Simulation summary

rock-salt TiC [Fm-3m], -1% uniaxial strain along [111]; TM; density of states within about 0.2 eV of the Fermi energy 0.144 states/eV per atom; strain energy 1.305 meV/atom; uniaxial tensile stress (negative in compression) -3.714 GPa
Ga3In2As4Sb [#160]; HSE; formation energy -0.32 eV/atom
CoInSi [P21/m]; GGA-PBEsol (remark: without LO-TO splitting); highest-frequency Γ mode without LO–TO splitting 408 cm-1
ZnMoN2 [P63mc], +3% biaxial strain in the (10-10) plane; HSE; volume 10.8 Å^3/atom
LaGe5 [#71], (100) in-plane biaxial strain of +2.25%, no out-of-plane cell relaxation; GGA-PBEsol; density of states within about 0.2 eV of the Fermi energy 0.443 states/eV per atom; strain energy 10.91 meV/atom; average of the two in-plane principal stresses (tension taken as positive) 3.609 GPa
Al4Zn2Y2SiGe [#38]; PET-OMat-S (machine-learned potential); volume 18.6 Å^3/atom
Zr2NS [P63/mmc]; LDA; volume 14.3 Å^3/atom
Cu4PdTa [#216]; PET-OMat-S (machine-learned potential); formation energy -0.10 eV/atom
CuAg [#221]; EAM (force field) (remark: without LO-TO splitting); highest-frequency Γ mode without LO–TO splitting 188 cm-1
LaSBr [P4/nmm]; rVV10; volume 29.8 Å^3/atom
GaInZn3Se6 [#160]; HSEsol (remark: doubtful: the cells may differ in a second way, such as a distortion that only some of them made, so their differences needn't come from the stated change); calculated electronic band gap 0.00 eV
ringwoodite (Mg2SiO4); r²SCAN; lattice parameter along the a axis 8.062 Å; crystallographic density Dx 3.567 g/cm3; ⟨dNN⟩ 1.778 Å; minimum first-shell coordination distance d_min of Si 1.664 Å; d_max from Si to its first coordination shell 1.664 Å [experiment: a = 8.063 Å (diffraction), density = 3.56 g/cm³ (ringwoodite)]